We ran PBE0@PBE on wurtzite zinc(II) oxide (P6_3mc, #186) ((0001) in-plane biaxial strain of +0.8%) and found that its computed band gap is 3.29 eV. In experiments on unstrained ZnO (P63mc), the band gap is 3.25 eV (direct).
When NaSnAs (P6_3mc, #186) is calculated with HSE06@PBE, the computed band gap is 0.70 eV. Measurements on it find a band gap of 0.65 eV (powder, diffuse reflectance).
We ran DFT-r2SCAN on SnSi7 (I-42m, #121) and found that its computed band gap is 0.65 eV.
We ran DFT (LDA) on Hg2SeTe (P-4m2, #115) (lattice fixed to that of Cd2SeTe) and found that its computed band gap is 0.00 eV.
We ran HSE03 on copper(I) oxide (Pn-3m, #224) and found that its computed band gap is 1.83 eV. As measured, it has a band gap of 2.16 eV.
We ran HSE06@PBE on CaMg2As2 (P-3m1) (on the lattice of CaMg2Sb2) and found that its computed band gap is 1.41 eV.
We ran DFT-PBEsol on w-boron nitride (under 8 GPa) and found that its computed band gap is 4.90 eV. Experimentally, BN (hexagonal, P63/mmc) at ambient pressure has a band gap of 5.97 eV (bulk).
When AlGaN2 (R-3m, #166) (lattice fixed to that of ScGaN2) is calculated with LAK, the computed band gap is 2.01 eV.
When HfSiC2 (P3m1, #156) (uniaxial [1-100] strain of +1%) is calculated with HSE06@PBE, the computed band gap is 2.03 eV.
We ran DFT-PBE on Au2CuIn (P3m1, #156) and found that its computed band gap is 0.00 eV.
We ran HSE06@PBE on scheelite-type CaMoO4 (I41/a) and found that its computed band gap is 5.22 eV. Experimentally, CaMoO4 (I41/a) has a band gap of 4.5 eV (tetragonal scheelite, single crystal, optical absorption).
When hexagonal diamond silicon ((0001) in-plane biaxial strain of +3%) is calculated with HSE06@PBE, the computed band gap is 0.93 eV. In experiments on unstrained Si (4H, P63/mmc), the optical gap is 1.2 eV (single crystal).